* C₆H₄S₄ (P2₁/c, no. 14), 1.5 GPa: mTASK calculated minimum direct energy gap 1.856 eV
* Sr₂Ba₂Se₃Te (I4/mmm, no. 139), 8 GPa: PBEsol calculated minimum direct energy gap 1.153 eV
* Zn₂Cd₃Se₂Te₃ (R3m, no. 160), sheared by +2.25% between the [11̄00] and [0001] axes: HSE06 calculated minimum direct energy gap 1.210 eV
* TiCd₂O₄ (P4₃22, no. 95): HSE06 calculated minimum direct energy gap 3.389 eV
* Sr2MgH6 (P-3m1), +2% uniaxial strain along [11-20], other dimensions held: mBEEF calculated minimum direct energy gap 3.809 eV
* Be₃Pb₃S₂Se₄ (Cm, no. 8): mBJ calculated minimum direct energy gap 1.998 eV
* beta-PbO (Pbcm), at 2 GPa: r2SCAN+rVV10 calculated minimum direct energy gap 2.491 eV; vs experiment: PbO (P4/nmm) at ambient pressure: smallest direct gap = 2.84 eV (300 K, optical absorption)
* Pd₂TeSeO₆ (Cm, no. 8), uniaxial strain ε = +2% along [010]: rev-vdW-DF2 calculated minimum direct energy gap 0.919 eV